BaCO3 in R3m, -0.5% biaxial strain in the (0001) plane by GGA-PBEsol -> computed smallest direct gap 4.636 eV
BiSI (bismuth thioiodide) in C2/m by HSE06+D3(BJ) -> lowest optical phonon at the zone centre (negative if imaginary) 41.36 cm⁻¹
MnTi₄Hf in P1̄ by r²SCAN -> density of states within about 0.4 eV of the Fermi level 0.839 states/eV per atom, highest zone-centre vibration of the computed cell 299.4 cm⁻¹
CdAu₃ in Pm3̄m by GGA-PBEsol -> density of states within about 0.2 eV of the Fermi level 0.312 states/eV per atom, Drude plasma energy (mean over directions) 8.275 eV, resistivity times mean free path, ρλ (mean over directions) 8.992 10⁻¹⁶ Ω m²
AgCuGeSeTe₂ in P2₁ by DFT-LDA (remark: doubtful: it includes the strain energy of another functional's geometry) -> energy of mixing from Ag2GeSeTe2 and Cu2GeSeTe2 in the Cmc21 structure -13.83 meV/atom
Sn₂Sc₂La₂N in I4/mmm by PET-MAD-S 1.6 (machine-learned potential) -> shear modulus (Hill average) 36.75 GPa, Young's modulus (Hill average) 91.01 GPa, elastic constant C11 112.3 GPa, elastic constant C12 46.03 GPa, elastic constant C13 28.03 GPa, elastic constant C33 97.21 GPa
ZnIrHfMg in F4̄3m by HSE -> density of states within about 0.2 eV of the Fermi level 0.456 states/eV per atom, mean Fermi velocity 5.860 10⁵ m/s, shear modulus (Hill average) 53.18 GPa, Young's modulus (Hill average) 141.8 GPa, elastic constant C11 177.7 GPa, elastic constant C12 124.0 GPa
HgCs₂Te in Fm3̄m by GGA-PBEsol (remark: without LO-TO splitting) -> top optical phonon 74 cm-1
ordered ScIn₀.₅Ga₀.₅O₃ in P3̄m1 by DFT-LDA -> computed smallest direct gap 2.115 eV
Ga5AlP2As4 in R3 by PBEsol+D3(BJ) -> volume 22 Å³/atom
TiZr₂S₂Se₄ in P3m1 by DFT-LDA -> volume 22 Å³/atom
NbAlMg₂O₆ in Fm3̄m by DD-PBE0 -> computed band gap 3.6 eV
MnPd2Pb in Fm-3m by r²SCAN -> density of states within about 0.2 eV of the Fermi level 0.436 states/eV per atom, mean Fermi velocity 7.308 10⁵ m/s, spin polarisation near the Fermi level 1.85 %, largest spin moment on one atom 4.378 μB
BiInRb₂Br₅Cl in P1 by GGA-PBEsol -> bulk modulus 15 GPa
Al₂In₃Ti₃ in P6̄2m by HSE -> volume 18 Å³/atom
Al₆Cu₃ScHf₂ in C2/m by GGA-PBEsol -> longitudinal speed of sound in a polycrystal 5.731 km/s, transverse speed of sound in a polycrystal 3.411 km/s, elastic Debye temperature 448.8 K
Al₂ZnW in I4/mmm by HSE -> elastic constant C33 360.8 GPa, elastic constant C44 119.1 GPa, Poisson's ratio (Hill average) 0.201, longitudinal speed of sound in a polycrystal 6.147 km/s, transverse speed of sound in a polycrystal 3.760 km/s, elastic Debye temperature 505.0 K
cubic CaTiO3 in Pm-3m by GGA-PBEsol -> lowest optical phonon at the zone centre (negative if imaginary) -136.1 cm⁻¹
HfFe2Pd9 in P-3m1 by rSCAN (remark: not the ground state; doubtful: it includes the strain energy of another functional's geometry) -> energy of mixing from FePd3 and HfPd3 in the Pm-3m structure 9.060 meV/atom
AgTlGeF6 in P312 by r²SCAN -> computed smallest direct gap 3.635 eV
TaMoVCrC2 in P4mm by r²SCAN -> volume 11 Å³/atom
CdI2-type hafnium(IV) selenide, under uniaxial strain of -1.5% in the [112̄0] direction by r²SCAN+D3(BJ) -> lowest optical phonon at the zone centre (negative if imaginary) 105.8 cm⁻¹, mean lattice thermal conductivity at 300 K 8.899 W/(m K), lattice thermal conductivity across the c axis at 300 K 12.27 W/(m K), lattice thermal conductivity along the c axis at 300 K 2.165 W/(m K), mean lattice thermal conductivity at 300 K with a single isotope of each element 8.999 W/(m K)
In2Al3P4As in Imm2 by r²SCAN+D3(BJ) (remark: doubtful) -> mean electron mass 0.34 m_e
Mg2GeO4 in Cmc21 by r²SCAN -> computed smallest direct gap 4.321 eV; vs observed: Mg2GeO4 (spinel, Fd-3m): optical gap 5.1 eV (film, spectroscopic ellipsometry)
Zr₃SiSe in Cmcm, (001) plane strained biaxially by +2.4%, remaining dimensions unchanged by MACE-MPA-0 (machine-learned potential) -> energy relative to the unstrained cell 15.01 meV/atom, mean in-plane stress, positive in tension 4.415 GPa
Ni₂ZnCa₂ in Immm, biaxially strained by +1.6% in the (100) plane by HSEsol (remark: without LO-TO splitting) -> top optical phonon 217 cm-1
ordered SnSe₁.₂₅Te₀.₇₅ in P3m1 by rVV10 -> energy of formation -0.1 eV/atom
AlB₂N₃ in I4̄m2 by LAK -> volume 7 Å³/atom
B19 IrW in Pmma by SevenNet-0 (machine-learned potential) -> volume 15 Å³/atom; vs observed: volume 14.78 Å³/atom (diffraction)
ordered FrZn₀.₅Cd₀.₅I₃ in P3̄m1 by GGA-PBEsol -> lowest optical phonon at the zone centre (negative if imaginary) 20.10 cm⁻¹, mean electronic relative permittivity 4.407, long-wavelength refractive index (mean over directions) 2.099, birefringence (extraordinary less ordinary index) 0.052
PbCu₂O₂ in C2/c by HSE -> computed band gap 1.6 eV; vs observed: band gap 1.7 eV (powder, optical measurement)
ordered Hg₀.₂Zn₀.₈S₀.₂Te₀.₈ in R3m, under uniaxial strain of +0.5% in the [11̄00] direction by r²SCAN (remark: without LO-TO splitting) -> top optical phonon 305 cm-1